Simulation summary

Formula; Space group; Case; Method; Cell volume per atom [Å^3/atom]; measured
SnSi9; I-4, #82; -; GFN1-xTB (tight binding); 22.7; -
Al4Te2SeS; P3m1; -; PET-MAD-S 1.6+D3(BJ) (machine-learned potential); 27.1; -
Tl4AgScH8; Cmmm; -; PBE; 17.4; -
CdSe; Fm-3m; -; SevenNet-0 (machine-learned potential); 23.8; CdSe (P63mc): volume 28.05 Å³/atom (diffraction)
trigonal Se; P3121, #152; -; PET-MAD-S 1.6 (machine-learned potential); 31.2; volume 27.26 Å³/atom (diffraction)
ZrTi3O8; Cm, #8; -; MACE-MPA-0+D3(BJ) (machine-learned potential); 12.9; -
Pt5Ni3; Cmm2; -; PET-OMat-S (machine-learned potential); 14.0; -
PdPtGeSi; Pm, #6; -; PBEsol; 15.4; -
LaV4Al8; I4/mmm, #139; -; PBE; 17.1; -
AlCl3; C2/m, #12; biaxially strained by -1% in the (001) plane; PBEsol+D3; 21.0; unstrained AlCl3 (C2/m): volume 22.09 Å³/atom (diffraction)
Cd3Zn2S3Se2; Cm; -; r2SCAN; 24.2; -
Fe4Co3Pt; P4/mmm, #123; -; PET-OMat-S (machine-learned potential); 12.2; -
TiSi2O6; C222, #21; at 12 GPa; rigid-ion Morse (force field); 14.2; -
InBNP; P3m1, #156; biaxially strained by -1.6% in the (0001) plane; PET-MAD-S 1.6+D3(BJ) (machine-learned potential); 13.3; -
Sr2NiGe3; Pnnm, #58; -; PBE; 24.4; -
SiC; Cm; -; MACE-MPA-0 (machine-learned potential); 10.9; SiC (R3m): volume 10.33 Å³/atom (diffraction)